Calculated properties

Within r²SCAN, orthorhombic PtNiPdSi₂ (space group #26) is found to have a calculated E_gap of 0.00 eV.
The (010) surface of TlF3 (space group Pnma) (10.6 Å film) was studied in HSE, where its calculated E_gap equals 3.57 eV.
Within rVV10, monoclinic MoW₂Ta₂S₁₀ (space group #8) is found to have a calculated E_gap of 0.00 eV.
a (001)-oriented cubic BiAuTe surface (space group #198) (6.9 Å thin film) was studied in HSE, where its calculated E_gap equals 0.62 eV.
a (010)-oriented orthorhombic PdCs₂Sb₂ surface (space group #63) (15.1 Å thin film) was studied in GGA-PBEsol, where its calculated E_gap equals 0.75 eV.
The (100) surface of Lu2Ni2In (space group P4/mbm) (3.6 Å film) was studied in optB88-vdW, where its calculated E_gap equals 0.00 eV.
triclinic Sn₂ZrHfSe₈ (space group #2) was studied in r2SCAN+D3(BJ), where its calculated E_gap equals 0.00 eV.
Within r²SCAN, a (100)-oriented tetragonal Fe₂GdB₂ surface (space group #139) (3.6 Å thin film) is found to have a calculated E_gap of 0.00 eV.
Within HSE, IrO3 (space group R-3c) is found to have a calculated E_gap of 0.00 eV.
a (112̄0)-oriented hexagonal CoFe₂Mn surface (space group #187) (4.9 Å thin film) was studied in HISS, where its calculated E_gap equals 0.00 eV.
Within HSE, the (110) surface of Cs2In2As2O (space group C2/m) (12.1 Å film) is found to have a calculated E_gap of 1.58 eV.
a (100)-oriented tetragonal Sn₂Ti₂Sc₂O surface (space group #139) (10.3 Å thin film) was studied in r²SCAN, where its calculated E_gap equals 0.00 eV.
Within HSE, the (100) surface of Y2ScGe2 (space group P4/mbm) (14.5 Å film) is found to have a calculated E_gap of 0.00 eV.
Within HSEsol, a (100)-oriented tetragonal SnRhSr surface (space group #129) (9.0 Å thin film) is found to have a calculated E_gap of 0.00 eV.
In6Ga2Bi (space group C2/m) was studied in HISS+SOC, where its calculated E_gap equals 0.00 eV.
a (100)-oriented tetragonal Ca₄Sb₂N surface (space group #139) (4.7 Å thin film) was studied in HSE, where its calculated E_gap equals 0.00 eV.
a (112̄0)-oriented trigonal Cu₂YAs₂ surface (space group #164) (8.1 Å thin film) was studied in GGA-PBEsol, where its calculated E_gap equals 0.00 eV.
Within HISS, a (101)-oriented tetragonal PdS surface (space group #131) (15.1 Å thin film) is found to have a calculated E_gap of 1.57 eV. Experimentally, PdS (P42/m) has a band gap of 1.6 eV (approximate, n-type).
monoclinic In₂BaO₄ (space group #11) was studied in evGW0@PBEsol, where its calculated E_gap equals 3.67 eV. Measurements on In2BaO4 (monoclinic, P21/c) find a band gap of 2.8 eV (powder, diffuse reflectance).
Within GGA-PBEsol, the (11-20) surface of TiAuAl (space group P63/mmc) (8.8 Å film) is found to have a calculated E_gap of 0.00 eV.
Within HSE, monoclinic In₄ScN₅ (space group #8) is found to have a calculated E_gap of 1.44 eV.
A slab cut parallel to the (100) plane of Ga₃Pd (approx. thickness 8 Å, Al instead of the outermost Ga) was studied in HSE, where its calculated E_gap equals 0.00 eV.
Within HISS, a two-dimensional crystal of triclinic ZrS₂I₂ (space group #2) (2-layer) is found to have a calculated E_gap of 2.63 eV.
Within r2SCAN+D3(BJ), a sheet of SbBO3 (space group P-1) (1 layer) is found to have a calculated E_gap of 3.80 eV.